Computed values

1. scheelite-type thorium orthogermanate, +1.5% biaxial strain in the (001) plane, other dimensions held: r²SCAN calculated band gap 4.7 eV
2. trigonal C$_{3}$Si (#156): PBEsol calculated band gap 1.2 eV
3. Cd4SeSTe2 (P4/mmm): PET-OMat-S (machine-learned potential) formation energy -0.3 eV per atom
4. orthorhombic Cu$_{2}$MnSn (#40), +1% uniaxial strain along [100]: PBEsol (remark: not the ground state) longest distance from Cu to its first shell of neighbours 2.919 Å, mean transverse strain -0.260 %
5. rhombohedral Li$_{8}$HfO$_{6}$ (#148), +3% biaxial strain in the (0001) plane, other dimensions held: HSEsol calculated smallest direct gap 6.830 eV
6. cubic perovskite BaMoO3 (Pm-3m): CHGNet 0.3.0 (machine-learned potential) shear modulus (Hill average) 21.38 GPa, Young's modulus (Hill average) 60.44 GPa, elastic constant C11 132.2 GPa, elastic constant C12 108.5 GPa, elastic constant C44 31.73 GPa, Poisson's ratio (Hill average) 0.413; vs expt.: shear modulus 94 GPa (cubic perovskite)
7. cubic nickel sulphide (#225): PBEsol bulk modulus 158 GPa; vs expt.: NiS (NiAs type, P63/mmc): bulk modulus 156 GPa (isothermal, powder XRD)
8. monoclinic WMo$_{2}$S$_{4}$Se$_{2}$ (#8), -0.75% uniaxial strain along [010]: PET-OMat-S+D3(BJ) (machine-learned potential) energy relative to the unstrained cell 0.601 meV/atom, uniaxial stress, positive in tension -1.433 GPa
9. orthorhombic Ti$_{4}$TaNb$_{2}$Al$_{9}$ (#47): PBEsol (remark: doubtful: it includes the strain energy of another functional's geometry) formation energy -0.3 eV per atom
10. rhombohedral NbReS$_{2}$Se$_{2}$ (#160), at 2 GPa: PBE+D3(BJ) change in volume -3.162 %
11. W (Im-3m): LDA volume 15 Å³ per atom; vs expt.: volume 15.85 Å³/atom (diffraction)
12. tetragonal strontium aluminum tantalate (#123), +2.4% shear strain between [001] and [100]: revPBE calculated smallest direct gap 1.719 eV
13. monoclinic P$_{4}$O$_{4}$SeTe (#12): PBE+D3(BJ) formation energy -0.6 eV per atom
14. BaCaTi2O6 (Pmm2): PBEsol formation energy -3.2 eV per atom
15. trigonal ordered MnS$_{0.5}$Se$_{0.5}$ (#156), on the lattice of Zn2SSe: PBE density of states within about 0.2 eV of the Fermi level 0.753 states/eV per atom, mean Fermi velocity 2.083 10⁵ m/s, spin polarisation near the Fermi level -44.91 %, largest spin moment on one atom 4.133 μB
16. tetragonal AlAg (#123): PBE bulk modulus 87 GPa
17. tetragonal gold dioxide (#136): MACE-MPA-0 (machine-learned potential) formation energy 0.0 eV per atom
18. cubic Mn$_{3}$NF$_{12}$ (#229): PBE+U magnetic moment 0.8 μB per atom
19. orthorhombic metatelluric acid (#19): rev-vdW-DF2 electron effective mass 0.58 electron masses
20. MoZrN2 (P-6m2): LDA elastic Debye temperature 617.3 K
21. trigonal lithium aluminum disulfide (#156): SevenNet-l3i5 (machine-learned potential) volume 21 Å³ per atom
22. trigonal ordered In$_{0.5}$Sc$_{0.5}$N (#156), on the lattice of InAlN2: PBEsol (remark: without LO-TO splitting) highest zone-center phonon 685 cm⁻¹
23. cubic AgPt$_{7}$ (#225): GFN1-xTB (tight binding) lowest optical phonon at the zone centre (negative if imaginary) 80.77 cm⁻¹
24. PbZnS2 (Cm), +1.5% biaxial strain in the (010) plane, other dimensions held: PBE0@PBE calculated band gap 2.3 eV
25. cubic NiCuAl (#216), on the lattice of RuCuAl: PBEsol density of states within about 0.2 eV of the Fermi level 0.566 states/eV per atom, mean Fermi velocity 6.873 10⁵ m/s, largest spin moment on one atom 0.000 μB
26. trigonal Ni$_{2}$CuAl$_{2}$ (#156): PBEsol volume 13 Å³ per atom
27. BaSc2ZrS4 (C2/m), -0.75% biaxial strain in the (001) plane: PBE density of states within about 0.2 eV of the Fermi level 0.390 states/eV per atom, energy relative to the unstrained cell 1.045 meV/atom, mean in-plane stress, positive in tension -0.984 GPa
28. monoclinic PdNi$_{3}$GeSi$_{3}$ (#6): PBEsol density of states within about 0.2 eV of the Fermi level 0.276 states/eV per atom
29. tetragonal barium metatitanate: GW (G0W0@PBE) calculated smallest direct gap 3.869 eV; vs expt.: smallest direct gap 3.05 eV (tetragonal, single crystal, 298 K, from k^2 extrapolation, optical absorption edge)
30. orthorhombic ordered Ga$_{0.5}$Al$_{0.5}$Sb (#26): PBE lattice constant a 4.397 Å, lattice constant b 7.579 Å, lattice constant c 7.226 Å, density 4.692 g/cm³, mean distance to the nearest neighbour 2.689 Å, shortest distance from Al to its first shell of neighbours 2.692 Å
31. rhombohedral Mg$_{2}$GeSiO$_{6}$ (#146), -2% biaxial strain in the (0001) plane: HSE06@PBE calculated band gap 7.0 eV
32. CsSnI$_{2}$Br perovskite (#123), P4/mmm order: r²SCAN volume 45 Å³ per atom